{"formula": "Ag2Cu3AuSn2", "sg": "Pm", "case": "+0.5% biaxial strain in the (001) plane", "xc": "DFT-LDA", "cell volume per atom [A^3/atom]": 15.7}
{"formula": "AuScO2", "sg": "P63/mmc", "case": "-1.5% biaxial strain in the (0001) plane", "xc": "PET-OMat-S (machine-learned potential)", "cell volume per atom [A^3/atom]": 13.9}
{"formula": "Sn3GeO8", "sg": "Pmmm", "case": "-1.5% biaxial strain in the (001) plane", "xc": "PET-OMat-S (machine-learned potential)", "cell volume per atom [A^3/atom]": 11.6}
{"formula": "RbCuO", "sg": "I4/mmm", "measured": "volume 22.04 Å³/atom (diffraction)", "xc": "PBE+D3(BJ)", "cell volume per atom [A^3/atom]": 21.7}
{"formula": "Cd8S5Se3", "sg": "Pm", "case": "-0.5% uniaxial strain along [001]", "xc": "Stillinger-Weber (force field)", "cell volume per atom [A^3/atom]": 25.8}
{"formula": "gamma-TiH", "sg": "P42/mmc", "xc": "MACE-MPA-0 (machine-learned potential)", "cell volume per atom [A^3/atom]": 10.0}
{"formula": "Cd5S2Se2Te", "sg": "I-4m2", "xc": "DFT (PBEsol)", "cell volume per atom [A^3/atom]": 27.9}
{"formula": "GaAlO3", "sg": "Cm", "case": "under biaxial strain of +1% in the (100) plane", "xc": "DFT (PBEsol)", "cell volume per atom [A^3/atom]": 10.1}
{"formula": "ordered In0.5Al0.5Sb", "sg": "Ima2", "xc": "PET-MAD-S 1.6 (machine-learned potential)", "cell volume per atom [A^3/atom]": 32.1}
{"formula": "SnNbO3", "sg": "Pm-3m", "xc": "DFT (PBEsol)", "cell volume per atom [A^3/atom]": 13.0}
{"formula": "body-centered cubic Ag", "measured": "Ag (Fm-3m): volume 17.06 Å³/atom (diffraction)", "xc": "DFT (PBE)", "cell volume per atom [A^3/atom]": 18.0}
{"formula": "CdBe3F8", "sg": "C2/m", "xc": "PET-MAD-S 1.6 (machine-learned potential)", "cell volume per atom [A^3/atom]": 9.0}